| Crystal | Space group | Case | Functional | Volume [Å³ per atom] | measured |
|---|---|---|---|---|---|
| cubic double perovskite Ba2BiTaO6 | - | - | HSE06 | 16 | - |
| Mg-Zr-Ru-Cu compound MgZrRuCu | P4mm, #99 | - | PBEsol | 16 | - |
| Ga2AlP3 (gallium aluminum phosphide) | I-4m2, #119 | - | PET-OMat-S+D3(BJ) (machine-learned potential) | 20 | - |
| Zn4OTe3 | P-43m | - | r2SCAN+SOC | 23 | - |
| InGaB2As3Sb | Cm | - | HSE06 | 20 | - |
| TaRuGe (tantalum ruthenium germanide) | P-6m2, #187 | - | HSE06 | 15 | - |
| K2HfF4BrCl | Cm, #8 | P = 6 GPa | PBEsol | 17 | - |
| Mg-Hf-Zr-Pd compound MgHfZrPd | P4mm, #99 | - | SOGGA | 19 | - |
| Na4TlI5 (sodium thallium iodide) | Immm, #71 | - | PET-MAD-S 1.6 (machine-learned potential) | 35 | - |
| Ta2Hf5 | I4/mmm | - | PET-MAD-S 1.6 (machine-learned potential) | 21 | - |
| HgSc2SeTe3 | P1 | - | vdW-DF-cx | 33 | - |
| 33R-SiC | R3m | +1% biaxial strain in the (11-20) plane | PBEsol | 11 | unstrained SiC (P3m1): volume 10.33 Å³/atom (diffraction) |
| Ba2ZrSnO6 (barium zirconium tin oxide) | Fm-3m, #225 | - | PBEsol | 14 | - |
| BaAg2TiF8 (barium silver titanium fluoride) | P2/m, #10 | +0.75% isotropic strain within the (100) plane | PET-MAD-S 1.6 (machine-learned potential) | 16 | - |
| Li-V-Os-Pb compound LiVOsPb | F-43m, #216 | - | MS-PBEl | 15 | - |
| CdGa2Se2 (cadmium gallium selenide) | R-3m, #166 | - | PBEsol0 | 26 | - |
| MgRhCu2 | I4/mmm | - | PBEsol | 13 | - |
| ordered AlP0.75As0.25 | Pmm2, #25 | - | PET-OMat-S (machine-learned potential) | 22 | - |
| ordered Sn0.25Si0.25Ge0.5 | R3m, #160 | +1.5% isotropic strain within the (0001) plane | r²SCAN | 25 | - |
| Pt2Te (platinum telluride) | P63/mmc, #194 | - | HISS | 19 | - |
| ordered Sc0.5In0.25Ga0.25N | P3m1, #156 | -0.8% strain applied along the [0001] axis | MACE-MPA-0+D3(BJ) (machine-learned potential) | 14 | - |
| VRh3 | Pm-3m | -2.4% uniaxial strain along [001] | optB88-vdW | 14 | unstrained VRh3 (Pm-3m): volume 13.55 Å³/atom (diffraction) |
| Li3AuSe2 (lithium gold selenide) | R-3c, #167 | - | MACE-MPA-0 (machine-learned potential) | 20 | - |
| SrZnSi (strontium zinc silicide) | P63/mmc, #194 | - | HSE06 | 24 | - |
| Mg-Ag-Al compound MgAg2Al2 | C2/m, #12 | +3.6% isotropic strain within the (001) plane | PET-MAD-S 1.6 (machine-learned potential) | 18 | - |
| Ti6Al3CN2 | C2/m | - | HSE12s | 13 | - |
| AgTlSnCl6 (silver thallium tin chloride) | P312, #149 | - | SevenNet-l3i5 (machine-learned potential) | 32 | - |
| BaCO3 | C2/m | - | HISS+SOC | 16 | BaCO3 (Pnma): volume 15.23 Å³/atom (298 K, diffraction) |
| SnMoS3Te | P3m1, #156 | - | rVV10 | 24 | - |
| ordered InSbS1.5Se1.5 | R3m, #160 | +2% isotropic strain within the (0001) plane | rVV10 | 26 | - |
| Hf2Zr2CN | Cmmm, #65 | - | HSE06 | 16 | - |
| AuAl4Si (gold aluminum silicide) | P4/mmm, #123 | - | r²SCAN | 18 | - |